Simulation summary

| formula | symmetry | system | method | theoretical band gap [eV] | measured |
|---|---|---|---|---|---|
| lutetium gallium oxide LuGaO₃ | P6₃/mmc | -3.6% axial strain along [1-100] at fixed cross-section | PBE0@PBE | 5.52 | - |
| Nb₄Te₃SSe₄ | - | 2D slab | PBE | 0.00 | - |
| low quartz (SiO₂) | - | - | HSE06+D3(BJ) | 7.43 | band gap = 9.0 eV (quartz, approximate) |
| α-GeSe | Pnma | -2.4% biaxial strain in the (100) plane | HSE06@PBE | 0.54 | unstrained GeSe (Pnma): band gap = 1.08 eV (indirect) |
| Al₈P₃As₅ | Pm | -3.6% axial strain along [001] at fixed cross-section | MS2 | 1.44 | - |
| antifluorite Li₂Se | - | - | HSE06@PBE | 3.79 | - |
| Mn-Fe-Ni compound MnFeNi | I4mm | - | PBE | 0.00 | - |
| Mo2SeS3 | P3m1 | -0.8% biaxial strain in the (0001) plane | HSE06@PBE | 1.30 | Mo2SeS3 (alloy, P63/mmc): optical gap = 1.79 eV (1 layer, photoluminescence) |